DFT results

Formula, Space group, System, experimental value, Functional, Remark, Result
monoclinic ordered ZnS0.6Se0.4, Cm, -, -, PET-OMat-S (machine-learned potential), -, atomic volume 21.5 Å³/atom
tetragonal InSr2NbO6, P4/mmm, -, -, PBEsol, doubtful: the gap is so narrow that the bands may be crossed or inverted, theoretical E_gap 0.13 eV
WMoS2Te2, P3m1, -, -, LDA, doubtful: the gap is so narrow that the bands may be crossed or inverted, theoretical E_gap 0.14 eV
matlockite-type BaFBr, -, -, volume = 25.20 Å³/atom (diffraction), PET-OMAD-S (machine-learned potential), -, atomic volume 24.6 Å³/atom
rhombohedral SnPbSTe, R3m, -, -, PBEsol, -, effective mass of electrons 0.54 m_0
Sn, Ia-3, -, -, GFN1-xTB (tight binding), -, energy difference ΔE relative to the diamond-type (A4) structure 62.12 meV atom⁻¹
CdHgSnS4, I-4, -, -, PBE, -, effective mass of electrons 0.16 m_0
rhombohedral Ga5Al2SbAs6, R3m, -, -, RPBE, doubtful: so small a gap may close between the k-points, theoretical E_gap 0.04 eV
trigonal MnPt2Ni9, P-3m1, -, -, SevenNet-l3i5 (machine-learned potential), -, atomic volume 11.8 Å³/atom
trigonal ordered Cd0.5Mg0.5Te, P3m1, under an applied pressure of 1.5 GPa, -, PBEsol, -, hole conductivity effective mass (directional harmonic mean) 0.301 m_0
tetragonal Sr2Cu3O4Br2, I4/mmm, -1% [001] uniaxial strain, -, r2SCAN, -, magnetization M 0.09 μ_B/atom
cubic zirconium dioxide, Fm-3m, under an applied pressure of 5 GPa, "ZrO2 (monoclinic, P21/c) at ambient pressure: smallest direct gap = 5.3 eV (electron energy loss spectroscopy)", GW (G₀W₀@LDA), -, theoretical minimum direct band gap 5.313 eV
orthorhombic ordered Ge0.25Si0.75O2, Immm, -, -, PET-OMat-S (machine-learned potential), without LO-TO splitting, highest Γ-point phonon frequency 877 cm-1
Ni3P, P63/mmc, -, Ni3P (I-4): volume = 10.98 Å³/atom (diffraction), PBEsol, -, atomic volume 10.3 Å³/atom
tetragonal ordered PbMnP0.5As0.5, P4mm, lattice fixed to that of Na2Mn2PAs, -, PBE, -, "mean nearest-neighbour distance 2.562 Å; ⟨dNN⟩ (Pb site, 13-fold coordination) 3.292 Å"
tetragonal ordered ZrGe0.5Si0.5O4, I-4, -3.6% [001] uniaxial strain, -, MACE-MPA-0 (machine-learned potential), -, energy difference ΔE with respect to the unstrained lattice 10.03 meV atom⁻¹; uniaxial tensile stress (negative in compression) -8.563 GPa
monoclinic BiCrMn6O12, Cm, -, -, PBE+U, -, a-axis length 10.63 Å; unit-cell parameter b 7.700 Å; unit-cell parameter c 7.448 Å; angle between the a and c axes of the conventional cell 134.0 degrees
tetragonal CdSnSSe, P4/mmm, under an applied pressure of 4 GPa, -, PBE, -, theoretical E_gap 0.00 eV
orthorhombic LiHfZr2, Pmm2, -, -, PW91, doubtful: it includes the strain energy of another functional's geometry, formation energy 0.23 eV/atom
cubic K2GaBO4, F-43m, -, -, HSE06, -, theoretical minimum direct band gap 5.186 eV
HfZrSeS3O2, -, "nanosheet, strained +2% along both in-plane axes", -, GLLB-SC, -, hole conductivity effective mass (directional harmonic mean) 0.526 m_0
orthorhombic calcium hafnate, -, -, "a = 5.733, b = 7.98, c = 5.57 Å (powder, X-ray diffraction, on the paper's own axes)", LDA, -, a-axis length 5.662 Å; unit-cell parameter b 7.849 Å; unit-cell parameter c 5.473 Å; mass density 7.279 g cm⁻³; mean nearest-neighbour distance 2.103 Å; minimum distance from Hf to its nearest neighbors 2.054 Å
Sc2PbSnO6, R-3, -, -, PBE, -, formation energy -2.37 eV/atom
TiNb5C5, Cm, -, -, PET-OMat-S (machine-learned potential), -, softest optical mode frequency at q = 0 (negative if unstable) 171.2 cm-1
ordered W0.5Mo0.5O3, -, "nanosheet, strained +1% along both in-plane axes", -, PBEsol, doubtful, ionization energy 8.87 eV
trigonal HfW2CN2, P-3m1, -, -, PBEsol, -, theoretical E_gap 0.00 eV
trigonal Ga2AlN3, P3m1, -, -, PBEsol, -, atomic volume 11.1 Å³/atom
PtPdSi2, P21/m, "-3% biaxial strain in the (001) plane, other dimensions held", -, PBE, -, D(E) averaged from about 0.2 eV below to about 0.2 eV above EF 0.230 states/eV per atom
SnSeTe, -, nanosheet, -, PBEsol, doubtful, WF 5.33 eV
monoclinic ordered W0.5Mo0.5Se2, P21/m, -2.4% [100] uniaxial strain, -, PBE+D3(BJ), -, energy difference ΔE with respect to the unstrained lattice 7.180 meV atom⁻¹; uniaxial tensile stress (negative in compression) -4.651 GPa
ferroelectric sodium nitrite, -, under +1.5% shear between [001] and [100], -, PBEsol, -, energy difference ΔE with respect to the unstrained lattice 0.048 meV atom⁻¹; shear stress 0.075 GPa
hexagonal lithium scandate, P63/mmc, -, -, PBE, without LO-TO splitting, highest Γ-point phonon frequency 905 cm-1